Calculated properties

We ran revPBE on body-centered cubic tantalum metal and found that its atomic volume is 18.5 Å3/atom. In experiments on Ta (Im-3m), the volume is 18.06 Å³/atom (diffraction).

When TaMo (Cmmm) is calculated with DFT (PBEsol), the mean density of states in a window of roughly ±0.2 eV centred on EF is 0.723 states/eV per atom and the average electron speed at the Fermi level is 6.517 10⁵ m/s.

We ran DFT (PBEsol) on CoNiGeSi (Pmm2) (-2.4% isotropic strain within the (010) plane) and found that its unit-cell edge length a is 2.897 Å, its lattice parameter b is 3.444 Å, its unit cell dimension c is 4.639 Å, its crystallographic density Dx is 7.831 g cm⁻³, its mean nearest-neighbour distance is 2.294 Å and its shortest center-to-vertex distance in the Ni coordination polyhedron is 2.315 Å.

We ran DFT (PBEsol) on shandite Co₃Sn₂S₂ and found that its atomic volume is 15.0 Å3/atom. In experiments on Co3Sn2S2 (R-3m), the volume is 15.54 Å³/atom (diffraction).

When orthorhombic perovskite BTO is calculated with rSCAN (remark: doubtful: it includes the strain energy of another functional's geometry), the energy relative to the Pm3̄m phase is -1.75 meV per atom.

We ran HSE06 hybrid DFT on a two-dimensional crystal of CrGaS₂Cl₂ (same cell size and shape as CrGaS₂Br₂) (remark: doubtful) and found that its ionization potential is 7.12 eV.

We ran DFT (PBEsol) on ordered CdSe₀.₅Te₀.₅ (P3̄m1) and found that its atomic volume is 24.7 Å3/atom.

We ran DFT (PBE) on ordered Pb₃P₀.₅As₁.₅ (R3̄m) (+0.5% isotropic strain within the (0001) plane) and found that its atomic volume is 34.1 Å3/atom.

When Ga2AlP3 (P3m1) (+2% uniaxial strain along [0001]) is calculated with GW (G₀W₀@PBE), the calculated E_gap is 2.13 eV.

We ran r2SCAN meta-GGA on ordered Ta₀.₅Nb₀.₅C (R3̄m) and found that its mean density of states in a window of roughly ±0.2 eV centred on EF is 0.318 states/eV per atom and its average electron speed at the Fermi level is 7.915 10⁵ m/s.

We ran SevenNet-l3i5+D3(BJ) (machine-learned potential) on ScLuO3 (P3m1) (+2.4% biaxial strain in the (0001) plane) and found that its atomic volume is 11.9 Å3/atom.

We ran MACE-MPA-0 (machine-learned potential) on ordered Hf₀.₅Ti₀.₅O₂ (C2/m) (+1.2% isotropic strain within the (001) plane) and found that its atomic volume is 13.2 Å3/atom.

We ran r2SCAN meta-GGA on AlIn3N4 (Pm-3m) (on the lattice of ScIn3N4) and found that its Poisson's ratio from the Hill-averaged bulk and shear moduli is 0.240, its longitudinal wave velocity of the polycrystalline aggregate is 6.321 km s⁻¹, its polycrystalline transverse sound velocity is 3.696 km s⁻¹ and its Debye temperature (elastic) is 527.0 K.

We ran GFN1-xTB (tight binding) on In5GaAlN7 (R3m) (-1.2% biaxial strain in the (0001) plane) and found that its E_strained − E_unstrained is 2.081 meV per atom and its direction-averaged in-plane stress σip (positive for tension) is -1.779 GPa.

We ran WC on PtCu4 (Immm) (+1.6% biaxial strain in the (001) plane) and found that its mean density of states in a window of roughly ±0.2 eV centred on EF is 0.349 states/eV per atom.

When manganese(II) sulfide (Cmc2₁) (under uniaxial strain of -1% in the [001] direction) is calculated with vdW-DF-cx, the highest spin magnetic moment among all atomic sites is 4.077 μ_B. Experimentally, unstrained MnS (α, Fm-3m) has an ordered moment of 5 μB (for Mn, 4.2 K).

When ordered In₀.₅Ga₀.₂₅Al₀.₂₅P (I4̄) is calculated with revTPSS, the calculated smallest direct gap is 1.569 eV.

When MgSnS₂ (P6̄m2) is calculated with DFT-LDA, the atomic volume is 27.9 Å3/atom.

We ran r2SCAN meta-GGA on tricobalt tetrasulfide (Fd3̄m) and found that its formation energy from the elements is -0.50 eV atom⁻¹. Measurements on Co3S4 (Fd-3m) find a formation enthalpy of -359 kJ/mol (cubic, 298 K).

We ran r²SCAN+rVV10 on AlBN2 (P-6m2) and found that its calculated E_gap is 2.85 eV.

When BaMg₂Bi₂ (P3̄m1) (under uniaxial strain of +1.2% in the [0001] direction) is calculated with DFT-LDA, the softest optical mode frequency at q = 0 (negative if unstable) is 51.98 1/cm.

When ordered Sc₀.₇₅Al₀.₂₅N (Cmmm) is calculated with DFT-LDA (remark: doubtful: the gap is so narrow that the bands may be crossed or inverted), the calculated E_gap is 0.06 eV.

We ran DFT (PBE) on ordered Li₀.₅Na₀.₅Cl₀.₅Br₀.₅ (R3m) (-1.5% isotropic strain within the (0001) plane) and found that its static dielectric constant κ is 11.1.

When NbGa3 (I4/mmm) is calculated with r2SCAN meta-GGA, the mean density of states in a window of roughly ±0.2 eV centred on EF is 0.133 states/eV per atom.

When VNiCu (Imm2) is calculated with PET-OMat-S (machine-learned potential), the bulk modulus B is 179 GPa.

When ordered Sn₀.₂₅Ge₀.₇₅Te (Cmmm) is calculated with DFT (PBEsol), the unit-cell edge length a is 8.492 Å, the lattice parameter b is 11.99 Å, the unit cell dimension c is 4.233 Å, the crystallographic density Dx is 6.525 g cm⁻³ and the mean nearest-neighbour distance is 2.962 Å.

When PbGeTi₂O₆ (P4/mmm) is calculated with DFT (PBEsol), the softest optical mode frequency at q = 0 (negative if unstable) is -208.3 1/cm.

We ran DFT (PBEsol) on Cd₂Be₂ZnTe₅ (R3m) and found that its formation energy from the elements is -0.30 eV atom⁻¹.

We ran TPSS on C14 Laves phase NbFe₂ (P6₃/mmc) and found that its mean density of states in a window of roughly ±0.4 eV centred on EF is 1.292 states/eV per atom, its spin polarization ratio near the Fermi energy is -4.05 % and its highest spin magnetic moment among all atomic sites is 1.510 μ_B.

We ran r2SCAN meta-GGA on HfTa₂NbC₄ (Cm) and found that its shortest center-to-vertex distance in the C coordination polyhedron is 2.229 Å and its maximum distance from C to its first-shell neighbors is 2.281 Å.

We ran LAK on NaIO₂Br₂ (Cmcm) (remark: doubtful: it includes the strain energy of another functional's geometry) and found that its formation energy from the elements is -0.85 eV atom⁻¹.

We ran DFT (PBE) on PtAl (Pm-3m) (on the lattice of CoAl) and found that its mean density of states in a window of roughly ±0.2 eV centred on EF is 0.296 states/eV per atom and its average electron speed at the Fermi level is 10.41 10⁵ m/s.